Calculated properties

| crystal | space group | case | functional | remark | result | measured |
|---|---|---|---|---|---|---|
| Fe3Si | P63/mmc | - | optB86b-vdW | - | net magnetic moment 1.15 μB per atom | Fe3Si (D0_3, Fm-3m): saturation moment per atom 1.27 μB (6.5 K, bulk, prepared at 800 C) |
| lanthanum iron tin oxide La3Fe5SnO14 | P321 | - | PBE+U | - | net magnetic moment 0.22 μB per atom | - |
| hafnium zirconium titanium oxide HfZrTiO6 | Imm2 | - | MACE-MPA-0 (machine-learned potential) | without LO-TO splitting | highest zone-center phonon frequency 644 cm⁻¹ | - |
| 4H-silicon carbide | - | P63mc starting geometry (form 2) | HSE06+D4 | - | calculated smallest direct gap 4.393 eV | SiC (cubic, F-43m): smallest direct gap 6.0 eV (300 K) |
| CoNiGeSi | Pm | - | DFT (LDA) | - | volume 12.0 Å³ per atom | - |
| scandium bismuth aluminum oxide ScBi2AlO6 | P-6m2 | - | DFT-PBE | - | volume 14.1 Å³ per atom | - |
| beta′-AgCd | - | - | DFT (r2SCAN) | without LO-TO splitting | highest zone-center phonon frequency 129 cm⁻¹ | - |
| ordered In0.375Ga0.375Al0.25N | Cm | +3% (100) biaxial strain, out-of-plane dimension fixed | DFT-PBE | - | hole mass (harmonic mean over directions) 0.305 m_e; energy relative to the unstrained cell 24.74 meV/atom; mean in-plane stress, positive in tension 9.493 GPa | - |
| lead titanium tin oxide Pb2TiSnO6 | P4mm | +2% axial strain along [110] at fixed cross-section | rVV10 | - | energy relative to the unstrained cell 3.987 meV/atom; uniaxial stress, positive in tension 4.308 GPa | - |
| ordered Cd0.5Zn0.5S | P3m1 | -1.2% (0001) biaxial strain | DFT-PBE | - | volume 22.6 Å³ per atom | - |
| ordered ScIn0.5Ga0.5O3 | P-3m1 | +1.5% axial strain along [0001] at fixed cross-section | DFT-PBE | - | mean distance to the nearest neighbour 2.099 Å; shortest distance from In to its first shell of neighbours 2.250 Å; longest distance from In to its first shell of neighbours 2.250 Å | - |
| magnesium zinc oxide MgZn5O6 | R3 | +3% (10-10) biaxial strain | DFT-PBEsol | - | volume 12.2 Å³ per atom | - |
| ordered Ge0.4Si0.6O2 | C2 | - | DFT-PBE | - | volume 21.9 Å³ per atom | - |
| manganese(II) sulfide (MnS) | R-3m | -2.4% (0001) biaxial strain | PBE+U | - | largest spin moment on one atom 4.471 μB | unstrained MnS (α, Fm-3m): ordered moment 5 μB (for Mn, low temperature, neutron diffraction) |
| ordered HgS0.8Se0.2 | I-4m2 | - | RPBE | - | lowest optical phonon at the zone centre (negative if imaginary) 17.08 cm⁻¹ | - |
| B2 MnZn | Pm-3m | - | DFT (LDA) | - | density of states within about 0.4 eV of the Fermi level 0.715 states/eV per atom; largest spin moment on one atom 3.110 μB | Mn0.50Zn0.50 (alloy, β1, CsCl type, Pm-3m): ordered moment 3.4 μB (for Mn, canted, total Mn moment, neutron diffraction) |
| Cd5HgSe3Te3 | Cm | under uniaxial strain of +1% in the [100] direction | DFT-PBEsol | - | volume 31.4 Å³ per atom | - |
| YSi2 | P6/mmm | - | DFT (LDA) | - | volume 18.1 Å³ per atom | volume 17.71 Å³/atom (diffraction) |
| Gd2S2Te | I4/mmm | under 2 GPa pressure | DFT-PBEsol | - | volume 25.2 Å³ per atom | - |
| Bi2OSe2 | P4/nmm | - | PBE+D3(BJ) | - | lattice constant a 4.043 Å; lattice constant c 14.58 Å; density 8.250 g/cm³; mean distance to the nearest neighbour 2.592 Å | - |
| tin tungsten molybdenum sulfide SnW2MoS8 | P3m1 | -3% axial strain along [11-20] at fixed cross-section | optB88-vdW | - | density of states within about 0.4 eV of the Fermi level 0.085 states/eV per atom | - |
| Ta2VN3 | P-6 | -1.5% biaxial strain in the (0001) plane | PET-OMat-S (machine-learned potential) | - | volume 10.6 Å³ per atom | - |
| GeOP2Si | P21 | +0.5% (010) biaxial strain | DFT (r2SCAN) | - | calculated band gap 1.55 eV | - |
| lead titanium niobium oxide Pb2TiNbO6 | P4/mmm | - | vdW-DF-C09 | - | volume 12.8 Å³ per atom | - |